Computed values

We ran PBE0 on fergusonite GdNbO4 (-2% uniaxial strain parallel to [010]) (remark: doubtful: the k-points may have missed a band edge, or a crossing of bands) and found that its calculated bandgap energy is 5.92 eV. Experiment gives unstrained GdNbO4 (monoclinic fergusonite, C2/c) a band gap of 4.93 eV (powder, UV-vis diffuse reflectance).
When TiFe2In [P4/mmm, No. 123] is calculated with HSE06 (remark: doubtful), the calculated bandgap energy is 0.00 eV.
We ran HSE06 on Rb2CsNbO4 [I-42m, No. 121] and found that its calculated bandgap energy is 4.86 eV.
We ran HSE06 on FeAl [Pm-3m, No. 221] (-2% uniaxial strain parallel to [110]) and found that its calculated bandgap energy is 0.00 eV. As measured, unstrained FeAl (Pm-3m) has a band gap of 0 eV (metallic, no gap).
We ran evGW@r2SCAN on Y2Sc3GaN6 [Pm] and found that its calculated bandgap energy is 1.23 eV.
When Mg3Cd2ZnS6 [P-4m2, No. 115] is calculated with r2SCAN, the calculated bandgap energy is 2.77 eV.
When PdAgBr6 [C2/m, No. 12] is calculated with TASK, the calculated bandgap energy is 0.00 eV.
When Pb2CoVO6 [Fm-3m, No. 225] (in the unit cell of Pb2CoNbO6) is calculated with WC (remark: doubtful: the cells may be in different spin or electronic states, so their differences needn't come from the stated change), the calculated bandgap energy is 0.00 eV.
When GdCo2Ge2 [I4/mmm, No. 139] is calculated with PBEsol+DMFT (remark: not the ground state; 4f levels left out), the calculated bandgap energy is 0.00 eV.
When LiSc2BiO6 [R3, No. 146] (R3 ordering, 25% unlike pairs) is calculated with PBE0, the calculated bandgap energy is 4.62 eV.
When TiNbSn2As2 [P4mm, No. 99] is calculated with BEEF-vdW, the calculated bandgap energy is 0.00 eV.
We ran HSE06 on rhombohedral perovskite LaAlO3 and found that its calculated bandgap energy is 5.55 eV. In the lab, it shows a band gap of 5.6 eV (single crystal, optical measurement).
When NiAs-type IrSn [P63/mmc] (-1.5% biaxial strain in the (11-20) plane) is calculated with HSE06, the calculated bandgap energy is 0.00 eV.
When V3Ta5 [P4/mmm] (+2% biaxial strain in the (001) plane, other dimensions held) is calculated with PBEsol, the calculated bandgap energy is 0.00 eV.
We ran r2SCAN on NiAl2Cu3 [Pmmm, No. 47] and found that its calculated bandgap energy is 0.00 eV.
When CdAs2 [I4122, No. 98] ((100) plane strained biaxially by -0.8%) is calculated with HSEsol, the calculated bandgap energy is 0.89 eV. In the lab, unstrained CdAs2 (I4122) shows a band gap of 0.99 eV (300 K, optical absorption).